SOGGA gives Al4As2PSb in R3m a Voigt–Reuss–Hill shear modulus of 36.06 GPa, a Young's modulus E in the Hill approximation of 92.41 GPa, an elastic tensor component C11 of 125.0 GPa, an elastic tensor component C12 of 45.58 GPa and an elastic tensor component C13 of 39.07 GPa. r²SCAN predicts that AlAs4Ga4N in P1 has a mean atomic volume of 20 Å³ per atom. TASK predicts that LaNbO6Pb2 in I4/m (keeping the Ba2LaNbO6 lattice) has a calculated direct gap Eg,dir of 3.202 eV. PET-OMat-S (machine-learned potential) gives Co2In2Sr in I4/mmm an elastic tensor component C44 of 34.41 GPa, a Poisson's ratio (Hill) of 0.285, a longitudinal wave speed cL in a polycrystal of 3.814 km s⁻¹, a polycrystalline transverse sound velocity of 2.091 km s⁻¹ and a θD from the mean sound velocity of 251.7 K. LDA predicts that Rb2HfCl6 in P-3m1 (remark: doubtful: it includes the strain energy of another functional's geometry) has a ΔHf of -2.2 eV/atom. MACE-MPA-0+D3(BJ) (machine-learned potential) predicts that OS2Sc2 in Cmc21 (remark: without LO-TO splitting) has a highest optical phonon frequency at Γ of 467 cm^-1. GGA-PBEsol predicts that V4NiGaC2 in P-6m2 (remark: without LO-TO splitting) has a highest optical phonon frequency at Γ of 722 cm^-1. GGA-PBEsol predicts that Ag2ScSr in P4/mmm has a ΔHf of -0.2 eV/atom. HSEsol+SOC gives Al2BIr6 in Fm-3m a calculated energy gap of 0.0 eV. rVV10 predicts that In3NSb2 in P3m1 has a D(E) averaged from about 0.2 eV below to about 0.2 eV above EF of 0.265 states/eV per atom. PET-OMat-S+D3(BJ) (machine-learned potential) gives AlAs3Ga3Sb in R3m (strained +3.6% in shear between [0001] and [1-100]) an energy difference ΔE with respect to the unstrained lattice of 3.161 meV atom⁻¹ and a stress in shear of 1.163 GPa. HSE predicts that CrO3Sb in R3c (remark: doubtful) has a magnetic moment per atom of 0.0 μB per atom. r²SCAN gives Sc2Se in I4/mmm (keeping the Sc2Te lattice) a D(E) averaged from about 0.2 eV below to about 0.2 eV above EF of 0.883 states/eV per atom. LDA gives Mo3Ni in Cmmm a ΔHf of 0.0 eV/atom. SevenNet-l3i5 (machine-learned potential) gives L12 AgPt3 in Pm-3m (+2.4% (001) biaxial strain) a mean atomic volume of 16 Å³ per atom. Experiment gives unstrained AgPt3 (Pm-3m) a volume of 14.83 Å³/atom (diffraction). r2SCAN+rVV10 predicts that Tl2Ga2S3Se in Cm has a ΔHf of -0.7 eV/atom.